DFT results

Calculations on Ca3InN [Pm-3m, No. 221] with LDA yield a density of states within about 0.2 eV of the Fermi level of 0.722 states/eV per atom, a shear modulus (Hill average) of 39.08 GPa, a Young's modulus (Hill average) of 95.27 GPa, an elastic constant C11 of 101.9 GPa, an elastic constant C12 of 33.83 GPa and an elastic constant C44 of 42.87 GPa.
Calculations on AlAsPSb [Cc, No. 9] (lattice parameters set to TlAlPAs values) with MACE-MPA-0 (machine-learned potential) yield a lowest optical phonon at the zone centre (negative if imaginary) of 31.53 cm⁻¹.
Calculations on ordered Sn0.5Si0.5PbO4 [C2/m, No. 12] with LDA (remark: without LO-TO splitting) yield a top optical phonon of 737 cm⁻¹.
Calculations on AuC4K3N4 [R3c, No. 161] with AM05 yield a volume of 20.7 Å³ per atom.
With GW (G0W0@HSE06), we obtain for stannite Cu2ZnSiTe4 [I-42m] a calculated band gap of 1.11 eV. When it is measured, the band gap is 1.47 eV (tetragonal).
Calculations on In3Ga2As2P3 [R3m] with GAM yield an energy of formation of -0.13 eV per atom.
Calculations on C3Mg2N6Zn [C2/m, No. 12] with r2SCAN yield a mean distance from Mg to its 6 nearest neighbours of 2.187 Å and a mean distance from Zn to its 6 nearest neighbours of 2.187 Å.
Calculations on CuAl [P42/mmc] (on the lattice of AgAl) with optPBE-vdW yield a density of states within about 0.2 eV of the Fermi level of 0.344 states/eV per atom.
Calculations on Mg2Pb2SnS5 [R3m] (at 4 GPa) with HSE06 yield a calculated band gap of 0.48 eV.
With r2SCAN+rVV10, we obtain for h-BN a lowest optical phonon at the zone centre (negative if imaginary) of 54.31 cm⁻¹, a mean lattice thermal conductivity at 300 K of 241.0 W/(m K), a lattice thermal conductivity across the c axis at 300 K of 357.7 W/(m K) and a mean lattice thermal conductivity at 300 K with a single isotope of each element of 300.3 W/(m K). When it is measured, the thermal conductivity is 25.12 W/(m K) (hexagonal, 293 K) and the thermal conductivity is 390 W/(m K) (polycrystal, in the basal plane, 295 K, steady state).
With r2SCAN, we obtain for ordered Ga2S2Te0.5Se0.5 [Imm2, No. 44] (lattice parameters set to Al4S4TeSe values) a static permittivity of 8.0.
With r2SCAN, we obtain for Fe2Co3Sn [P-3m1] a density of 8.857 g/cm³, a mean distance to the nearest neighbour of 2.468 Å, a lattice constant a of 4.136 Å, a lattice constant c of 5.153 Å and a mean distance from the Sn site to its 8 nearest neighbours of 2.583 Å.
With rVV10, we obtain for GaInS3 [Cmc2_1, No. 36] (-3% axial strain in the [100] direction) an energy relative to the unstrained cell of 6.054 meV/atom and a uniaxial stress, positive in tension of -2.857 GPa.
Calculations on Li2Be2PBi [P4mm] with PBEsol yield an elastic constant C11 of 138.6 GPa, an elastic constant C12 of 4.68 GPa, an elastic constant C13 of 22.11 GPa, an elastic constant C33 of 83.13 GPa and an elastic constant C44 of 29.51 GPa.
With r2SCAN, we obtain for AgAu3 [Pmm2, No. 25] a resistivity at 300 K of 3.6 μΩ cm.
With AM05, we obtain for Co4MgZr [F-43m, No. 216] an energy of formation of -0.22 eV per atom.
Calculations on K2TiTeO6 [Fm-3m] with PBEsol yield a volume of 12.0 Å³ per atom.
With LDA, we obtain for BNaO2 [Cmc2_1, No. 36] (-3% axial strain in the [010] direction) (remark: doubtful: it relaxed to a cell whose proportions differ from the given one's by over 8%) a volume of 12.3 Å³ per atom. Experiment gives unstrained BNaO2 (R-3c) a volume of 11.08 Å³/atom (diffraction).
With AM05, we obtain for AgAuBa2O4 [C2/m, No. 12] a volume of 17.7 Å³ per atom.
Calculations on Cu3Ru5 [P-6m2, No. 187] with WC yield a density of states within about 0.2 eV of the Fermi level of 0.716 states/eV per atom.
With r2SCAN, we obtain for ordered Cd0.5Zn0.5Se0.25Te0.75 [P-4m2, No. 115] a lowest optical phonon at the zone centre (negative if imaginary) of 31.21 cm⁻¹.
With PBEsol, we obtain for TaRuIrRh [Pmmm] a volume of 14.4 Å³ per atom.
With mBJ, we obtain for Be2S5SnZn2 [Imm2, No. 44] a hole mass (harmonic mean over directions) of 0.719 m_e.
Calculations on ZnAl2SnN4 [I-4] with PBEsol yield a hole mass (harmonic mean over directions) of 0.515 m_e, a shear modulus (Hill average) of 91.60 GPa, a Young's modulus (Hill average) of 234.1 GPa, an elastic constant C11 of 245.9 GPa and an elastic constant C12 of 143.8 GPa.
With HSE06, we obtain for Cu2InLaO4 [P-3m1, No. 164] (+3% (0001) biaxial strain, out-of-plane dimension fixed) a mean distance to the nearest neighbour of 1.970 Å, a shortest distance from Cu to its first shell of neighbours of 1.832 Å and a longest distance from Cu to its first shell of neighbours of 1.841 Å.
Calculations on Hf5In [P4/mmm] with rev-vdW-DF2 (remark: doubtful: it includes the strain energy of another functional's geometry) yield an energy of formation of 0.01 eV per atom.
With r2SCAN-L, we obtain for AlCu2Ti3 [P4/mmm, No. 123] a density of states within about 0.2 eV of the Fermi level of 1.057 states/eV per atom.
With MN15, we obtain for zincblende CdSe a calculated smallest direct gap of 2.472 eV. In the lab, it shows a band gap of 1.67 eV (zincblende).
With PBEsol, we obtain for TaAg2 [Cmcm] a density of states within about 0.4 eV of the Fermi level of 0.650 states/eV per atom, a shear modulus (Hill average) of 49.31 GPa, a Young's modulus (Hill average) of 134.3 GPa, a highest zone-centre vibration of the computed cell of 184.9 cm⁻¹, a Poisson's ratio (Hill average) of 0.362 and a longitudinal speed of sound in a polycrystal of 4.176 km/s.
With PBEsol, we obtain for Hg2SSe4TeZn4 [C2, No. 5] (shear strain of +3.6% between the [100] and [010] directions) a lowest optical phonon at the zone centre (negative if imaginary) of 23.15 cm⁻¹.
Calculations on Cu7Ga [Fm-3m, No. 225] with vdW-DF3-opt1 yield a bulk modulus of 161 GPa.
With HSE06, we obtain for Ge3MoSiTi [C2, No. 5] a volume of 14.9 Å³ per atom.